Experiment gives LiBaB3S6 (Cc) a = 15.116, b = 8.824, c = 8.179 Å (diffraction, on the paper's own axes).
Task: estimate the GGA-PBE result for LiBaB3S6 [Cc] ((001) plane strained biaxially by +2%).
Answer: lattice constant a 15.51 Å, lattice constant b 9.081 Å, lattice constant c 8.442 Å, density 2.363 g/cm³, mean distance to the nearest neighbour 1.995 Å and shortest distance from B to its first shell of neighbours 1.785 Å